First-principles data

RbNaH2O2 in Pm, +3% biaxial strain in the (001) plane, other dimensions held; GW (G0W0@PBE); calculated smallest direct gap: 5.207 eV
CaFCl in P63/mmc, +2% biaxial strain in the (11-20) plane; HSE06@PBE; calculated smallest direct gap: 7.093 eV
Sb2SSeI2, two-dimensional (2D) nanosheet, -3% biaxial strain in its plane; HSE06@PBE; calculated smallest direct gap: 2.500 eV
HfSiC2 in P6_3mc, hexagonal, -0.75% biaxial strain in the (0001) plane; GGA-PBEsol; calculated smallest direct gap: 0.913 eV
rhombohedral Al4C3 in R-3m, rhombohedral, +3% biaxial strain in the (0001) plane, other dimensions held; GGA-PBE; calculated smallest direct gap: 1.948 eV
zinc-blende SiGe; HSE06@PBE; calculated smallest direct gap: 2.486 eV
MgZnF4 in Cmmm, -2.25% biaxial strain in the (001) plane; GW (G0W0@PBE); calculated smallest direct gap: 9.295 eV
beta-tridymite SiO2 in P6_3/mmc, hexagonal, -0.8% biaxial strain in the (10-10) plane; GGA-PBE; calculated smallest direct gap: 5.337 eV; vs experiment: unstrained SiO2 (P42/mnm): optical gap 8.75 eV (single crystal, 290 K, optical absorption threshold)